Simulation summary

In the lab, Al0.5In0.5P (alloy, F-43m) shows a smallest direct gap of 2.69 eV (film, 5 K). The neutral indium vacancy (V_{In}) (site 3 of 3) in indium aluminum phosphide (InAlP2) (Pmm2, #25) (24 atoms/cell) was studied in DFT-HSE06 (remark: doubtful), where its computed widest band gap in the vicinity of the Fermi level equals 1.399 eV, its net spin magnetic moment per cell equals 1 Bohr magnetons and its maximum atom-resolved spin moment equals 0.110 Bohr magnetons.